monoclinic Ga2Y6O (P21/c)
functional: r2SCAN meta-GGA
formation enthalpy: -1.03 eV/atom

Sr3Ga2O6 (P1)
functional: r2SCAN meta-GGA
formation enthalpy: -2.62 eV/atom

monoclinic InTeSe (P21/c)
functional: r2SCAN+rVV10
formation enthalpy: -0.39 eV/atom

monoclinic Sn5Ga2La4 (P2/m)
functional: r2SCAN meta-GGA
formation enthalpy: -0.81 eV/atom

CuMg7Hg8O16 (C2/m)
functional: r2SCANh
formation enthalpy: -1.52 eV/atom

Hf3Si (Cmcm), no spin
functional: r2SCAN meta-GGA
formation enthalpy: -0.51 eV/atom

YMg32Rh31Si32 (Cm)
functional: r2SCAN meta-GGA
formation enthalpy: -0.71 eV/atom

tetragonal Cd2GeSe4 (I-4)
functional: HSE06 hybrid DFT
formation enthalpy: -0.56 eV/atom

monoclinic Ga2Si2O7 (P21/c)
functional: r2SCAN meta-GGA
formation enthalpy: -2.56 eV/atom

GdSb2O4I (P4/mmm)
functional: r2SCAN meta-GGA
formation enthalpy: -2.01 eV/atom

orthorhombic GaNi5As2 (Immm)
functional: r2SCAN meta-GGA
formation enthalpy: -0.27 eV/atom

orthorhombic AuSb (Pmma)
functional: r2SCAN+rVV10
formation enthalpy: 0.05 eV/atom

tetragonal Ga2Co3Mn (P4/nmm)
functional: r2SCAN meta-GGA
formation enthalpy: -0.22 eV/atom

Rh7Ge (Fm-3m)
functional: r2SCAN meta-GGA
formation enthalpy: -0.14 eV/atom

Cr15Ta16O84(SeO4) (R3m)
functional: r2SCAN+rVV10
formation enthalpy: -2.34 eV/atom

triclinic V7AgCa12O32 (P1)
functional: r2SCAN meta-GGA
formation enthalpy: -2.85 eV/atom

Li2LaGe2 (I4/mmm)
functional: r2SCAN meta-GGA
formation enthalpy: -0.68 eV/atom

ZrOsSi (Pnma)
functional: r2SCAN meta-GGA
formation enthalpy: -0.91 eV/atom

monoclinic CdRu47Co16 (Cm)
functional: r2SCAN meta-GGA
formation enthalpy: 0.15 eV/atom

orthorhombic Hg3Cs2Se4 (Ibam)
functional: r2SCAN+rVV10
formation enthalpy: -0.75 eV/atom

monoclinic Ru3Co3Y2B4 (P2/m)
functional: r2SCAN meta-GGA
formation enthalpy: -0.46 eV/atom

orthorhombic GaIn20Bi11Se48 (F222)
functional: HSEsol
formation enthalpy: -0.46 eV/atom

triclinic Fe2GeO5 (P-1)
functional: HSE06 hybrid DFT
formation enthalpy: -1.72 eV/atom

orthorhombic InBiBa2Se5 (Cmc21)
functional: HSE06 hybrid DFT
formation enthalpy: -1.37 eV/atom

monoclinic Ba24Cr7O48S (Cm)
functional: r2SCAN meta-GGA
formation enthalpy: -2.62 eV/atom

triclinic Na4SiO4 (P-1)
functional: r2SCANh
formation enthalpy: -2.29 eV/atom
expt.: formation enthalpy -2100 kJ/mol (298 K, Kubaschewski's thermochemical tables)

tetragonal Ba4OF6 (P42/nmc)
functional: r2SCAN+rVV10
formation enthalpy: -3.93 eV/atom

kesterite SnMgCu2S4
functional: r2SCAN meta-GGA
formation enthalpy: -0.74 eV/atom

orthorhombic MgOHF (Pnma)
functional: r2SCAN+rVV10
formation enthalpy: -2.66 eV/atom

cubic Ge7SiF32 (I-43m)
functional: optB86b-vdW
formation enthalpy: -2.51 eV/atom

cubic AlZnAu (F-43m)
functional: r2SCAN meta-GGA
formation enthalpy: -0.31 eV/atom

orthorhombic InSbSe (Pbam)
functional: r2SCAN+rVV10
formation enthalpy: -0.45 eV/atom